GeS2 (P42/nmc, No. 137) / PBE+D3(BJ) / lattice constant a 3.483 Å / lattice constant c 10.81 Å / density 3.463 g/cm³ / mean distance to the nearest neighbour 2.248 Å / shortest distance from S to its first shell of neighbours 2.248 Å / longest distance from S to its first shell of neighbours 2.248 Å; vs experimental value: a = 3.469, c = 10.975 Å (powder, Rietveld refinement); GeS2 (phase not stated): density 2.94 g/cm³ (287 K)
HgS (P63mc, No. 186) / PBE / volume 26.9 Å³/atom; vs experimental value: HgS (F-43m): volume 25.05 Å³/atom (diffraction)
Mg2Zn3O5 (R3m), +2.4% biaxial strain in the (0001) plane / PBEsol / lattice constant a 3.304 Å / lattice constant c 38.67 Å / density 4.425 g/cm³ / mean distance to the nearest neighbour 1.983 Å / shortest distance from O to its first shell of neighbours 1.979 Å / longest distance from O to its first shell of neighbours 2.003 Å
Mg2SnGeO6 (R3, No. 146), uniaxial [11-20] strain of -1% / HSE06@PBE / theoretical band gap 4.71 eV